DFT results

formula	symmetry	experiment	functional	pressure derivative of the highest mode frequency [cm-1/GPa]	mode Grüneisen parameter of the highest-frequency phonon	minimum mode Grüneisen parameter for frequencies at or above 50 cm-1	elastic bulk modulus [GPa]
Bi2BaO4	C2/m, #12	-	r²SCAN+rVV10	-0.1	0.00	-0.5	25
Cu3Au-type Ir3Hf	-	bulk modulus = 297.9 GPa (sound velocity)	r²SCAN	1.6	2.78	2.4	300
Sb2OSeS	C2/m	-	r²SCAN+rVV10	5.9	0.26	-0.3	27
ZnMgS2	Pna21, #33	-	r²SCAN	7.6	1.42	-1.4	68
Chevrel-phase Mo3Te4	-	-	r²SCAN	2.1	0.29	-0.06	36
Ba7SnB6O18	R-3, #148	-	r²SCAN	3.1	0.16	-0.07	66
Hf7Sr2O16	R-3, #148	-	r²SCAN	4.9	1.23	0.9	198
rocksalt CaO	Fm-3m, #225	bulk modulus = 112 GPa (300 K, adiabatic)	r²SCAN	6.2	2.54	2.54	117
Bi2P4O13	C2/c, #15	-	r²SCAN	7.0	0.27	-0.3	50
Ti5B6	Cmmm	-	r²SCAN	4.8	1.30	0.83	225
Sc7In3N2	Cmmm	-	r²SCAN	8.5	1.69	0.75	97
Ge(SO4)2	C2/c	-	r²SCAN+rVV10	1.4	0.01	-0.05	12
ZrCoBi	F-43m	-	r²SCAN	3.3	1.99	1.71	131
InNaK2As2	Ibam, #72	-	r²SCAN+rVV10	11.2	1.33	0.6	25
Ta4Ti2Ba7O21	R-3m, #166	-	r²SCAN	4.1	0.60	0.53	128
SrHfO3	Imma	-	r²SCAN	5.8	1.18	0.03	167
MnRh	Pm-3m	-	r²SCAN	2.4	1.89	1.89	174
NbGaBa2O6	Fm-3m, #225	-	r²SCAN	6.6	1.46	0.76	169
CdBaO2	Pnma, #62	-	r²SCAN	7.4	1.42	0.3	93
GaBe2CuTe4	I-42m, #121	-	r²SCAN+rVV10	9.3	1.18	-0.6	60
Fe2YO4	C2/m, #12	-	r²SCAN+U	5.7	1.37	-0.1	159
YPtGe	Pnma	-	r²SCAN	3.0	1.66	1.2	129
foordite Nb2SnO6	-	-	r²SCAN	3.6	0.43	-0.97	107
Cu2MgSnSe4	P-42m	-	r²SCAN	8.5	1.65	-2.4	60